DFT results

## LiIn [Pm-3m, No. 221], using the LiPb cell parameters
DFT-PBE results
K<sub>0</sub>: 16 GPa
experiment: unstrained LiIn (NaTl type, Fd-3m): bulk modulus 39 GPa

## InGa2Sb3 [P3m1]
DFT-PBEsol results
K<sub>0</sub>: 48 GPa

## cubic perovskite PbSnO<sub>3</sub> [Pm-3m, No. 221]
TPSS results
K<sub>0</sub>: 165 GPa

## Sr2TiBiO6 [P4/mmm]
SevenNet-0 (machine-learned potential) results
K<sub>0</sub>: 125 GPa

## Ag
PET-MAD-S 1.6 (machine-learned potential) results
K<sub>0</sub>: 84 GPa
experiment: bulk modulus 100.7 GPa (300 K)

## Ru4SiGe3 [R3]
DFT-PBEsol results
K<sub>0</sub>: 203 GPa

## BeZn<sub>4</sub>Te<sub>5</sub> [I-4m2, No. 119]
PET-OMAD-S (machine-learned potential) results
K<sub>0</sub>: 50 GPa

## MgCo2O4 [Pmmn]
DFT (r2SCAN) results
K<sub>0</sub>: 176 GPa

## Cu
DFT (LDA) results
K<sub>0</sub>: 187 GPa
experiment: bulk modulus 138 GPa (293 K, 99.9% purity)

## Ga<sub>5</sub>AlP<sub>4</sub>As<sub>2</sub> [Cm, No. 8]
PET-OMat-S+D3(BJ) (machine-learned potential) results
K<sub>0</sub>: 77 GPa

## TaTiO4 [Pmmm]
PET-OMat-S (machine-learned potential) results
K<sub>0</sub>: 218 GPa

## SnSi<sub>5</sub> [P3m1, No. 156]
DFT-PBE results
K<sub>0</sub>: 73 GPa

## ordered Mg<sub>0.5</sub>Zn<sub>0.5</sub>S [P4/mmm, No. 123]
SevenNet-0 (machine-learned potential) results
K<sub>0</sub>: 75 GPa

## GaBP2 [R3m]
PET-OMat-S (machine-learned potential) results
K<sub>0</sub>: 104 GPa

## Cs<sub>2</sub>AgYCl<sub>6</sub> [P4/mmm, No. 123]
PET-MAD-S 1.6 (machine-learned potential) results
K<sub>0</sub>: 22 GPa

## Ge<sub>2</sub>SiN<sub>4</sub> [Cc, No. 9]
PET-OMat-S (machine-learned potential) results
K<sub>0</sub>: 205 GPa

## wurtzite InSb [P63mc]
DFT (LDA) results
K<sub>0</sub>: 46 GPa
experiment: InSb (F-43m): bulk modulus 46.5 GPa (300 K, from single-crystal elastic constants)

## MgAl4 [R-3m]
PET-OMat-S (machine-learned potential) results
K<sub>0</sub>: 64 GPa

## L12 ScPd<sub>3</sub> [Pm-3m, No. 221]
PET-OMat-S (machine-learned potential) results
K<sub>0</sub>: 141 GPa

## Y<sub>2</sub>Li<sub>2</sub>MgSn [P-6m2, No. 187]
DFT-PBE results
K<sub>0</sub>: 42 GPa

## layered hexagonal ScN, hexagonal wurtzite as starting point
DFT-PBE results
K<sub>0</sub>: 161 GPa
experiment: ScN (Fm-3m): bulk modulus 221 GPa (powder, synchrotron XRD in a diamond anvil cell to 53.9 GPa)

## LaAs [P6<sub>3</sub>/mmc, No. 194], initially NiAs-type
DFT (r2SCAN) results
K<sub>0</sub>: 65 GPa
experiment: LaAs (Fm-3m): bulk modulus 92 GPa

## Pb<sub>2</sub>TiZrO<sub>6</sub> [Fm-3m, No. 225]
DFT-PBE results
K<sub>0</sub>: 165 GPa
experiment: PbZr0.5Ti0.5O3 (alloy): bulk modulus 76 GPa (ceramic, sample possibly porous)

## Fe<sub>6</sub>PtAg [P4/mmm, No. 123]
EAM (force field) results
K<sub>0</sub>: 125 GPa

## InAl5P6 [Pmm2]
PET-MAD-S 1.6 (machine-learned potential) results
K<sub>0</sub>: 77 GPa

## Hf<sub>2</sub>Ag [Cmmm, No. 65]
PET-OMat-S (machine-learned potential) results
K<sub>0</sub>: 99 GPa

## CdAlS<sub>2</sub>F [P4/mmm, No. 123]
DFT-PBEsol results
K<sub>0</sub>: 99 GPa

## SiNbN<sub>2</sub> [P3m1, No. 156]
MACE-MPA-0 (machine-learned potential) results
K<sub>0</sub>: 231 GPa

## W
DFT-PBE results
K<sub>0</sub>: 305 GPa
experiment: bulk modulus 307 GPa

## Y<sub>3</sub>AlO<sub>6</sub> [Cm, No. 8]
MACE-MPA-0+D3(BJ) (machine-learned potential) results
K<sub>0</sub>: 88 GPa

## rhombohedral GeSe
PET-OMat-S (machine-learned potential) results
K<sub>0</sub>: 35 GPa
experiment: GeSe (Pnma): bulk modulus 37.9 GPa

## Mg<sub>2</sub>GeSiO<sub>6</sub> [R3, No. 146]
MACE-MPA-0+D3(BJ) (machine-learned potential) results
K<sub>0</sub>: 186 GPa